Simulation summary

NaAgC<sub>2</sub>N<sub>2</sub> in R-3m by GGA-PBEsol => lowest optical phonon at the zone centre (negative if imaginary) 55.75 cm⁻¹, onset of strong absorption (10 per μm) 2.587 eV, reflectance at 589 nm 13.45 %, refractive index at 589 nm 2.158, extinction coefficient at 589 nm 0.000, refractive index at 193 nm 1.960
MgY<sub>2</sub>Pd<sub>3</sub> in P4/mmm by OFR2 => formation energy -0.78 eV/atom
ordered Sn0.25Ge0.75S0.25Te0.25Se0.5 in #6, Pm order with 62% unlike pairs by mBEEF => theoretical band gap 0.00 eV
MoTaSe<sub>4</sub> in C2/m, on the lattice of ZrTaSe4 by rev-vdW-DF2 => density of states within about 0.2 eV of the Fermi level 0.677 states/eV per atom
CdHgZn<sub>2</sub>S<sub>4</sub> in I-42m by GGA-PBEsol => formation energy -0.59 eV/atom
Mo2Al3 in I4/mmm, at 1.5 GPa by HSE => theoretical band gap 0.00 eV
Sb<sub>2</sub>Se<sub>2</sub>Te in R-3m, -2% uniaxial strain along [0001] by r²SCAN+D3(BJ) => volume 28.4 Å³/atom; vs measured: unstrained Sb2Se2Te (R3m): volume 28.79 Å³/atom (diffraction)
Hg3S2Se in P63mc, at 2 GPa by DFT-LDA => volume 25.2 Å³/atom
Mn<sub>5</sub>Co<sub>6</sub>Al in Cmmm by BEEF-vdW (remark: doubtful: it includes the strain energy of another functional's geometry) => formation energy -0.14 eV/atom
RhCo<sub>3</sub> in P-6m2, on the lattice of FeCo3 by rVV10 => net magnetic moment 1.35 μB/atom
ordered BeS<sub>0.5</sub>Te<sub>0.5</sub> in I-42d by MACE-MPA-0 (machine-learned potential) => bulk modulus 69 GPa
Pb<sub>2</sub>CrWO<sub>6</sub> in Fm-3m, -0.8% uniaxial strain along [110] by GGA-PBEsol => volume 12.0 Å³/atom